Calculated properties

La-Rh-Ga compound LaRh3Ga2 (space group P6/mmm, No. 191) by r2SCAN -> Drude plasma energy ħΩ_p 5.36 eV, RMS Fermi velocity 5.99 ×10⁵ m/s, ρ0 × λ 11.6 ×10⁻¹⁶ Ω m², lowest free-carrier plasma energy 3.33 eV, maximum plasma frequency 8.01 eV, ρ × λ (best axis) 5.64 ×10⁻¹⁶ Ω m²
La-Ir-Cu-Ga compound La2Ir3CuGa4 (space group P-4m2, No. 115) by r2SCAN -> average Bader volume per La atom 20.9 Å³, average Bader volume per Ir atom 24.7 Å³, average Bader volume per Cu atom 15.1 Å³, average Bader volume per Ga atom 14.4 Å³
Na2BaCuF8 (sodium barium copper fluoride) (space group P-1, No. 2) by r2SCAN -> electron effective mass mn* (density of states) 18 mₑ, effective density of states in the conduction band at 300 K 1.9e+21 cm^-3, E(next same-spin CB) − E(lowest CB) 0.58 eV, m*_DOS,h 31 mₑ, effective density of states for holes at T = 300 K 4.2e+21 cm^-3, separation of the two highest valence bands in the VBM spin channel 0.23 eV
LaHfTa3O11 (lanthanum hafnium tantalum oxide) (space group C2, No. 5) by r2SCAN -> bulk modulus B0 178 GPa
Mg-Zr-Co compound MgZr2Co2 (space group P4/mbm, No. 127) by r2SCAN -> ratio of absorption cross-section to particle volume for a small sphere suspended in water at wavelengths of 400 to 700 nm 13 μm²/μm³, ratio of absorption cross-section to particle volume for a small sphere suspended in water at wavelengths of 700 to 1350 nm 4.8 μm²/μm³
NaCHN4·H2O (space group Pmma, No. 51) by r2SCAN+rVV10 -> mean atomic volume 10.0 A^3/atom [experiment: volume 10.64 Å³/atom (diffraction)]
Cs3Rb3BaI8 (space group R-3m) by r2SCAN+rVV10 -> electron occupation of the 5p subshell per cesium atom 6.0, mean energy of the filled cesium 5p states measured from the valence band edge -6.86 eV, electron occupation of the 4p subshell per rubidium atom 6.0, mean energy of the filled rubidium 4p states measured from the valence band edge -9.34 eV, electron occupation of the 5p subshell per barium atom 6.0, mean energy of the filled barium 5p states measured from the valence band edge -11.61 eV
Sr2Rh3PdAs4 (space group P-4m2) by r2SCAN -> N_4d(EF) of Sr in states/(eV·Sr atom) 0.34, N_4d(EF) of Rh in states/(eV·Rh atom) 0.79, N_4d(EF) of Pd in states/(eV·Pd atom) 0.45, N_4s(EF) of As in states/(eV·As atom) 0.054, N_4p(EF) of As in states/(eV·As atom) 0.43
HfTaMnFe (space group P4mm) by r2SCAN -> principal component of the electric field gradient at the iron site -0.64 ×10²¹ V/m², asymmetry parameter of the electric field gradient at Fe 0.00
Nb-Rh-In compound Nb3Rh4In (space group Pmma, No. 51) by r2SCAN -> unscreened Drude plasma frequency ħω_p 3.02 eV, minimum principal-axis bare plasma energy ħω_p,min 2.65 eV, energy of the lowest-lying plasmon 12.55 eV, Q_LSP (−ε′/ε″) at 633 nm 0.04, solar absorptance at zero transmittance 37 %, visible light transmittance of a 10 nm film 17 %
Pm6CrSi2S14 (space group P1, No. 1) by HSE06 (remark: 4f levels left out) -> calculated band gap 1.55 eV
TlSeO4 (space group R32, No. 155) by r2SCAN -> calculated min. direct gap (incl. SOC) 2.62 eV
YCo2Sb2 (yttrium cobalt antimonide) (space group I4/mmm, No. 139) by r2SCAN -> closest Co–Sb contact distance 2.46 Å, closest Y–Sb contact distance 3.33 Å
C16H14F2O3S (space group P1) by r2SCAN+rVV10 -> enthalpy of formation -0.22 eV/atom
LaSc2S4 (lanthanum scandium sulfide) (space group Cmcm, No. 63) by r2SCAN -> magnitude of the Sc quadrupole coupling constant 4.63 MHz, max. NQR freq. (Sc) 0.989 MHz
YSbS (space group I4/mmm, No. 139) by r2SCAN -> mean atoms-in-molecules (AIM) charge on Y 1.94 e, mean atoms-in-molecules (AIM) charge on Sb -0.52 e, mean atoms-in-molecules (AIM) charge on S -1.42 e
FeScO2Cl2 (space group Pmm2) by r2SCAN+U+rVV10 -> m*_DOS,h 4.8 mₑ, effective density of states for holes at T = 300 K 2.6e+20 cm^-3, separation of the two highest valence bands in the VBM spin channel 0.10 eV
HfZrPd3 (space group C2/m) by r2SCAN -> electron occupation of the 5d subshell per hafnium atom 2.9, band center ε_5d − EF of occupied Hf states -2.83 eV, electron occupation of the 4d subshell per zirconium atom 2.9, band center ε_4d − EF of occupied Zr states -2.52 eV, electron occupation of the 4d subshell per palladium atom 9.2, band center ε_4d − EF of occupied Pd states -3.71 eV
YMgNi (space group P-62m) by r2SCAN -> width of the energy range where the principal components of Re ε differ in sign 0.00 eV, ⟨ε2^inter⟩ (800–2500 nm) 42
Mn-Fe compound Mn3Fe (space group I4/mmm, No. 139) by r2SCAN -> unscreened Drude plasma frequency ħω_p 3.07 eV, minimum principal-axis bare plasma energy ħω_p,min 2.59 eV, energy of the lowest-lying plasmon 13.29 eV, solar absorptance at zero transmittance 42 %, visible light transmittance of a 10 nm film 19 %, width of the energy range where the principal components of Re ε differ in sign 0.00 eV
Ta4Ru5Al (space group P4/mmm) by r2SCAN -> elastic shear modulus 93.9 GPa, modulus of elasticity 251 GPa, Poisson's ratio (μ) 0.34, mass density 13.7 g/cm3, bulk modulus 258 GPa, universal anisotropy index A^U 0.19
Sc10Sn3As3 (scandium tin arsenide) (space group P-62m, No. 189) by r2SCAN -> principal component of the electric field gradient at the tin site 11.0 ×10²¹ V/m², asymmetry parameter of the electric field gradient at Sn 0.08, principal component of the electric field gradient at the arsenic site 5.49 ×10²¹ V/m², asymmetry parameter of the electric field gradient at As 0.06, magnitude of the As quadrupole coupling constant 41.3 MHz, max. NQR freq. (As) 20.7 MHz
SrNiAlSi2 (strontium nickel aluminum silicide) (space group I-4m2, No. 119) by r2SCAN -> width of the energy range where the principal components of Re ε differ in sign 0.00 eV, ⟨ε2^inter⟩ (800–2500 nm) 17
BaAg2CrS4 (barium silver chromium sulfide) (space group I222, No. 23) by r2SCAN -> mean atomic spin moment of chromium including its induced spin density 2 Bohr magnetons